Ba₂ZnO₂BrCl (space group Cm, No. 8) was studied in PBEsol (remark: doubtful), where its directionally averaged hole effective mass (harmonic mean) equals 2.635 m0.

Within r2SCAN, LaIrH₆ (space group R3̄m, No. 166) (biaxially strained by -1.2% in the (112̄0) plane) is found to have a static relative permittivity of 25.

In the lab, unstrained ZnSe (zinc blende, F-43m) shows a highest zone-centre phonon of 205 cm⁻¹ (powder, 300 K, Raman scattering). wurtzite zinc selenide (space group P6₃mc, No. 186) (biaxially strained by -1.5% in the (101̄0) plane) was studied in r2SCAN+D4 (remark: without LO-TO splitting), where its highest-frequency Γ mode without LO–TO splitting equals 228 1/cm.

Ca₂Mg₃Ga (space group R3̄m, No. 166) was studied in r2SCAN, where its unit cell dimension a equals 6.018 angstrom, its unit-cell parameter c equals 14.76 angstrom, its D_calc equals 2.397 g cm⁻³, its mean nearest-neighbour (NN) spacing equals 3.174 angstrom and its average distance from Ca to its 16 nearest neighbors equals 3.570 angstrom.

Within PBEsol, VSn₃O₈ (space group Immm, No. 71) is found to have a magnetic moment per atom of 0.1 Bohr magnetons per atom.

Al₃N₂P (space group P3m1, No. 156) was studied in BEEF-vdW, where its E_f equals -0.8 eV per atom.

Hf₄Al₂CF (space group P3̄m1, No. 164) was studied in PBEsol, where its lowest optical-branch frequency at the BZ center (negative for an imaginary mode) equals 49.74 1/cm.

In₂BiSbS₆ (space group Pmn2₁, No. 31) was studied in MACE-MPA-0 (machine-learned potential), where its speed of sound (shear waves, polycrystal) equals 1.434 km/s and its Debye temperature derived from elastic moduli equals 160.8 K.

Within LDA, InGa5NPSb4 (space group Pmm2) is found to have a density of states N(E) averaged over approximately E_F ± 0.4 eV of 0.080 states/eV per atom.

Within HSE12s, Ge2Si (space group I-4m2) is found to have a calculated energy band gap of 1.0 eV.

Within r2SCAN, LiTlCl₂ (space group Cmcm, No. 63) (biaxially strained by -3% in the (010) plane) (remark: without LO-TO splitting) is found to have a highest-frequency Γ mode without LO–TO splitting of 393 1/cm.

TiSi₃C₄ (space group Amm2, No. 38) was studied in PBEsol (remark: doubtful), where its electron band mass equals 0.54 m0.

Within SevenNet-0 (machine-learned potential), YTl₂BiSe₂S₂ (space group P2/m, No. 10) is found to have an average volume per atom of 29 A^3/atom.

Within PET-MAD-S 1.6 (machine-learned potential), Sr₂CdBi₂ (space group Cmc2₁, No. 36) is found to have a bulk modulus of 27 GPa.

TlNa2CuO2 (space group I4mm) was studied in HSE06, where its calculated energy band gap equals 0.8 eV.

Within r2SCAN, Mg₃ZnSeTe₃ (space group R3m, No. 160) (remark: doubtful: two programs disagree under PBEsol) is found to have a unit-cell parameter c of 43.43 angstrom.

Within BLYP, NiAgIn₄ (space group P4/mmm, No. 123) (at p = 1.5 GPa) is found to have a density of states N(E) averaged over approximately E_F ± 0.2 eV of 0.431 states/eV per atom.

Within PBEsol, ScCuOS (space group P4/nmm, No. 129) is found to have a bulk modulus of 111 GPa.

Within HSEsol, MoAl4 (space group I4/m) is found to have a density of states N(E) averaged over approximately E_F ± 0.2 eV of 0.380 states/eV per atom.

Within PBEsol, Li₅CuO₄ (space group C2/m, No. 12) is found to have an average volume per atom of 9 A^3/atom.

Within r2SCAN, WMoGe₄ (space group P4/mmm, No. 123) is found to have an average volume per atom of 15 A^3/atom.

Within PBEsol, TiNb3C2P2 (space group P3m1) is found to have an E_f of -1.0 eV per atom.

Within HSE06+D3(BJ), Ti₂MoS₄Se₂ (space group P6̄m2, No. 187) is found to have an average volume per atom of 19 A^3/atom.

BaCaNiSbO₆ (space group F4̄3m, No. 216) was studied in TPSS, where its E_f equals -1.9 eV per atom.

wurtzite MgTe (space group P63mc) (-0.75% biaxial strain in the (0001) plane) was studied in r2SCAN (remark: without LO-TO splitting), where its highest-frequency Γ mode without LO–TO splitting equals 270 1/cm.

Within LDA, V4NiZn (space group P4/mmm) is found to have a calculated energy band gap of 0.0 eV.

Within r2SCAN+SOC, Al₂C (space group P6₃/mmc, No. 194) (remark: doubtful: the gap is so narrow that the bands may be crossed or inverted) is found to have a calculated energy band gap of 0.1 eV.

Within PET-OMat-S (machine-learned potential), Hf₂CuGa (space group Amm2, No. 38) is found to have a lowest optical-branch frequency at the BZ center (negative for an imaginary mode) of 98.32 1/cm.

In the lab, unstrained TaNO (C2/m) shows a band gap of 2.03 eV (powder, optical). Within r2SCAN, gamma-TaNO (biaxially strained by -2.4% in the (100) plane) is found to have a calculated energy band gap of 2.7 eV.

Within M08-SO, CsRbS (space group P4₂/mmc, No. 131) is found to have a calculated min. direct gap of 3.741 eV.

Experiment gives unstrained Mn2B (phase not stated) a band gap of 0 eV (a metal, no gap). Within PBEsol, dimanganese boride (space group I4/mcm, No. 140) (+2% biaxial strain parallel to (100), zero out-of-plane strain) is found to have a calculated energy band gap of 0.0 eV.

When unstrained HfO2 (amorphous) is measured, the band gap is 5.7 eV (electron energy loss spectroscopy). anatase hafnium oxide (-2% [001] uniaxial strain) was studied in HSE06, where its calculated energy band gap equals 6.0 eV.